First-principles data

crystal  symmetry  system  measured  method  remark  result
Mg2Al2S2Se3  -  neutral Se vacancy (6-fold site) in a sheet, 36-atom cell  -  LDA  -  E_vac − E_VBM 3.30 eV
hexagonal AmCl₃ (americium(III) chloride)  P6₃/m, hexagonal  (0001) surface, 6.2 Å thin film  -  r²SCAN  doubtful: it includes the strain energy of another functional's geometry  surface energy γ 0.38 J/m²
triclinic Ag₄Cu₅  P1̄, triclinic  (001) surface, 11.6 Å thin film  -  HSE06  -  computed band gap 0.00 eV
tetragonal Cs₂NiPdC₄N₄Br₂  I4/mmm, tetragonal  -  -  PBEsol  -  computed band gap 0.52 eV
monoclinic ordered In₀.₄Ga₀.₆P₀.₈Sb₀.₂  Cm, monoclinic  Si atom occupying a P lattice site (site 4 of 4), substitution level 1/12  -  r²SCAN+SOC  -  substitution energy 1.16 eV
trigonal W₃VS₄Se₄  P3m1, trigonal  neutral S vacancy defect (site 2 of 4), 36 atoms/cell  -  r²SCAN  -  electronic DOS in a window of about ±0.4 eV centered on the Fermi energy 0.092 states/eV per atom; spin polarization near the Fermi level 19.61 %; net spin magnetisation per cell 4.944 μB; largest on-site spin moment 1.621 μB
rhombohedral Mg₄PtSi₂  R3̄m, rhombohedral  (112̄0) surface, 8.8 Å thin film  -  HISS  -  workfunction 3.99 eV
tetragonal TiMnO₄  I4̄m2, tetragonal  (100) surface, 7.4 Å thin film  -  vdW-DF-C09  -  E_vac − E_VBM 6.10 eV
orthorhombic ordered Sc₀.₄In₀.₂Al₀.₄N  Imm2, orthorhombic  (010) surface, 8.8 Å thin film  -  HSE06  -  surface energy γ 1.01 J/m²
post-perovskite magnesium metagermanate  Cmcm, orthorhombic  Co atom occupying a Mg lattice site, substitution level 1/6  undoped MgGeO3 (Pbca): optical gap 5.68 eV (polycrystal, 295 K, diffuse reflectance)  HSE06  -  computed max. energy gap near EF 4.024 eV; computed ε(lowest unoccupied) − ε(highest occupied) 4.024 eV; net spin magnetisation per cell 3 μB; largest on-site spin moment 2.659 μB
Pt₈Al  -  (100)-oriented film, approximately 8 Å thick, {110} in cubic notation, with palladium replacing the outermost platinum  -  PBEsol  -  computed band gap 0.00 eV
Mg₄PdAl  -  (100)-oriented film, ≈10 Å thick, Mg → In substitution at the outermost Mg sites  -  HSE06  -  computed band gap 0.00 eV